Calculated properties

PET-OMat-S (machine-learned potential) gives Mg5 Pd1 Sn1 (#123) (remark: without LO-TO splitting) a highest-frequency Γ mode without LO–TO splitting of 283 cm⁻¹. rSCAN predicts that Ag1 Ti2 (#139) (-1% [100] uniaxial strain) has a density of states N(E) averaged over approximately EF ± 0.2 eV of 0.659 states/eV per atom, an average Fermi velocity of 3.456 10⁵ m/s, an energy relative to the unstrained structure of 0.604 meV per atom and a longitudinal stress in uniaxial tension (+) or compression (−) of -1.081 GPa. HISS predicts that Nb5 Ta1 (#65) has a density of states N(E) averaged over approximately EF ± 0.2 eV of 1.123 states/eV per atom, a G_Hill of 36.53 GPa, a Hill Young's modulus EH of 103.1 GPa, a ν_VRH of 0.411, a longitudinal acoustic velocity (polycrystalline average) of 4.917 km/s and an aggregate shear-wave velocity VS of 1.915 km/s. Experiment gives RuGe (P213) a band gap of 0.15 eV (B20 cubic, ceramic, electrical resistivity). HSE12s gives FeSi-type RuGe a computed direct band gap of 0.719 eV. SOGGA11-X predicts that CdInAsS (R3m) has a mean atomic volume of 27 A^3/atom. When Pb1 Se2 (I4/mcm) at ambient pressure is measured, a = 6.427, c = 7.703 Å (powder X-ray diffraction). r²SCAN predicts that Pb1 Se2 (#140) (0.5 GPa) has a cell parameter a of 6.460 Å, a cell length c of 7.770 Å, a density of 7.480 g/cc, an average distance from each atom to its closest neighbor of 2.647 Å, a shortest Pb nearest-neighbour distance of 3.192 Å and a distance from lead to the furthest atom in its first coordination sphere of 3.192 Å. SevenNet-l3i5 (machine-learned potential) gives Hf2ZrAlC4 (Pmmm) a wavenumber of the lowest-lying optical phonon at the Brillouin zone centre (negative if imaginary) of 106.6 cm⁻¹. r²SCAN predicts that In1 Pd9 Sn2 (#164) has a mean atomic volume of 16 A^3/atom.